* hexagonal Ba2H3NO6 (P-62m, no. 189): SevenNet-0 (machine-learned potential) V/N 14 Å^3/atom; vs experiment: volume = 13.09 Å³/atom (150 K, diffraction)
* TaSe2 (Pa-3): PBE+D3(BJ) polycrystalline transverse sound velocity 1.971 km s⁻¹, Debye temperature from elastic wave velocities 239.1 K; vs experiment: TaSe2 (1T, commensurate CDW (star-of-David), triclinic AC stacking, P-1): Debye temperature = 206 K (single crystal, calorimetric, specific heat)